tetragonal Rb₅AuI₄ (I4/mmm) / PBEsol / heat of formation -1.32 eV/atom
monoclinic ordered Sr₂Cd₀.₅Hg₀.₅As₂ (Cm), (001) biaxial strain, ε = +0.5% / r2SCAN / softest optical mode frequency at q = 0 (negative if unstable) 45.64 1/cm
monoclinic LiLu₂RuO₆ (P2₁/c), -1.6% uniaxial strain parallel to [010] / PBEsol (remark: without LO-TO splitting) / maximum zone-center phonon frequency (no LO-TO splitting) 677 1/cm
tetragonal ZrRuAuZn (I4̄m2) / MACE-MPA-0 (machine-learned potential) / cell volume per atom 16.7 Å3/atom
trigonal Ti₄CSb₂N (P3̄m1) / HSE06 (remark: doubtful: it includes the strain energy of another functional's geometry) / heat of formation -0.96 eV/atom
hexagonal LiVTe₂ (P6₃/mmc), (0001) biaxial strain, ε = -1% / PBEsol / calculated band gap 0.43 eV
orthorhombic NbMoRuPt (Ama2) / SevenNet-0 (machine-learned potential) (remark: doubtful: the cell is unstable against strain in DFT) / arithmetic mean of the Voigt and Reuss shear moduli 43.96 GPa / Young's modulus (Voigt–Reuss–Hill average) 124.5 GPa / Poisson's ratio νH in the Hill approximation 0.417 / isotropic aggregate VP 4.923 km/s / polycrystalline shear wave velocity 1.862 km/s / θD from elastic constants 250.2 K
rhombohedral ordered Mg₀.₄Hg₀.₂Zn₀.₄Se (R3m) / MVS / electron effective mass m* 0.19 m₀
D019 WIr₃ / r2SCAN / softest optical mode frequency at q = 0 (negative if unstable) 99.20 1/cm
tetragonal lead monoselenide (I4/mmm) / HSE06 (remark: doubtful: it includes the strain energy of another functional's geometry) / heat of formation -0.61 eV/atom; vs observed: PbSe (clausthalite, Fm-3m): formation enthalpy -100 kJ/mol (298.15 K)
hexagonal platinum monoboride (P6₃/mmc) / r2SCAN+SOC / cell volume per atom 11.0 Å3/atom; vs observed: volume 9.91 Å³/atom (diffraction)
monoclinic AlNO₄ (P2₁) / PBEsol / polycrystalline shear wave velocity 3.004 km/s / θD from elastic constants 447.4 K